CaAu2Ge2 (I4/mmm): theory against experiment

Volume. Calculations give 20.45 Å³/atom with r²SCAN, 20.92 Å³/atom with r²SCAN-L, 19.63 Å³/atom with LDA, 19.37 Å³/atom with PBEsol+D3(BJ), 20.32 Å³/atom with r²SCAN+SOC, 20.3 Å³/atom with HISS, 21.21 Å³/atom with PET-OMat-S (machine-learned potential), 21.33 Å³/atom with MACE-MPA-0 (machine-learned potential), 20.09 Å³/atom with PBEsol, 21.18 Å³/atom with PBE, 20.2 Å³/atom with r²SCAN+rVV10, 20.53 Å³/atom with HSE06 and 20.12 Å³/atom with OFR2. In the lab it is 20.08 Å³/atom (diffraction).

Density. Calculations give 9.41 g/cm³ with r²SCAN and 9.08 g/cm³ with PBE. Measurements give 9.58 g/cm³ (ThCr2Si2 type, X-ray density, X-ray diffraction).

Lattice constant a. Calculations give 4.447 Å with r²SCAN. Measurements give 4.43 Å (diffraction).